Calculated properties

At the PET-OMAD-S (machine-learned potential) level, CsIn4Br5 [I4/m] (remark: without LO-TO splitting) shows an ω_max(Γ) of 131 1/cm.
At the LDA level, B2NP [P-4m2, tetragonal] (remark: without LO-TO splitting) shows an ω_max(Γ) of 1004 1/cm.
According to r2SCAN, Cd3HgTl4Cl4 [I-42m, tetragonal] ((001) biaxial strain, ε_∥ = +2.4%, ε_⊥ = 0) (remark: without LO-TO splitting) has an ω_max(Γ) of 108 1/cm.
According to SevenNet-l3i5 (machine-learned potential), ordered RuAl0.75In2.25 [P1, triclinic] ((001) biaxial strain, ε_∥ = +2.4%, ε_⊥ = 0) (remark: without LO-TO splitting) has an ω_max(Γ) of 314 1/cm.
According to r2SCAN, RbKAuAs [P21/m, monoclinic] (remark: without LO-TO splitting) has an ω_max(Γ) of 207 1/cm.
At the LDA level, Sc2SnSe [R-3m, rhombohedral] (remark: without LO-TO splitting) shows an ω_max(Γ) of 294 1/cm.
According to HSE06, RhPt5 [C2/m, monoclinic] (+2.4% strain applied along the [100] axis) (remark: without LO-TO splitting) has an ω_max(Γ) of 206 1/cm.
According to PBEsol, HgAs2S4 [C2/m, monoclinic] (remark: without LO-TO splitting) has an ω_max(Γ) of 370 1/cm.
According to PBEsol, WSnO4 [Pnna] (+2.25% biaxial strain in the (100) plane) (remark: without LO-TO splitting) has an ω_max(Γ) of 949 1/cm. In experiments on unstrained WSnO4 (Pnna), the highest zone-centre phonon is 778 cm⁻¹ (powder, micro-Raman spectroscopy).
According to LDA, CsAgHfF6 [P312, trigonal] (remark: without LO-TO splitting) has an ω_max(Γ) of 597 1/cm.
At the PET-OMAD-S (machine-learned potential) level, La2Al2TeSe3 [Pm] (remark: without LO-TO splitting) shows an ω_max(Γ) of 318 1/cm.
According to r2SCAN, BaAuO2 [P63/mmc, hexagonal] (remark: without LO-TO splitting) has an ω_max(Γ) of 695 1/cm.
According to AM05, VCoSi [F-43m, cubic] (remark: without LO-TO splitting) has an ω_max(Γ) of 377 1/cm.
At the PET-OMat-S (machine-learned potential) level, HfNbInAl [P4mm] (remark: without LO-TO splitting) shows an ω_max(Γ) of 323 1/cm.
According to PBEsol, Ag5BiF8 [C2/m] (on the lattice of Ag5InF8) (remark: without LO-TO splitting) has an ω_max(Γ) of 403 1/cm.
According to HSE06, Ag3PO4 [P-3m1, trigonal] ([11-20] axis strained by +1%, remaining dimensions unchanged) (remark: without LO-TO splitting) has an ω_max(Γ) of 1024 1/cm.
At the PET-OMAD-S (machine-learned potential) level, MgSiSb2 [I-42d] (remark: without LO-TO splitting) shows an ω_max(Γ) of 334 1/cm.
According to HSE06, Nb4Rh [I4/m] (remark: without LO-TO splitting) has an ω_max(Γ) of 255 1/cm.
At the r2SCAN level, AlGaSb2O8 [P2, monoclinic] ((001)-plane biaxial strain: -1%) (remark: without LO-TO splitting) shows an ω_max(Γ) of 809 1/cm.
According to PBEsol, CdHgZn2S4 [Cm, monoclinic] (+1.5% strain applied along the [010] axis) (remark: without LO-TO splitting) has an ω_max(Γ) of 315 1/cm.
According to HSE06, Lu2Si2O7 [Fd-3m, cubic] (remark: without LO-TO splitting) has an ω_max(Γ) of 811 1/cm.
At the CAM-B3LYP level, KSrBiBr6 [P312, trigonal] (remark: without LO-TO splitting) shows an ω_max(Γ) of 153 1/cm.
At the HSE06+D3(BJ) level, Ga4TeSe2S [Pm, monoclinic] (remark: without LO-TO splitting) shows an ω_max(Γ) of 342 1/cm.
According to SevenNet-l3i5 (machine-learned potential), Mo2Fe [P-3m1, trigonal] (under 2.5 GPa pressure) (remark: without LO-TO splitting) has an ω_max(Γ) of 285 1/cm.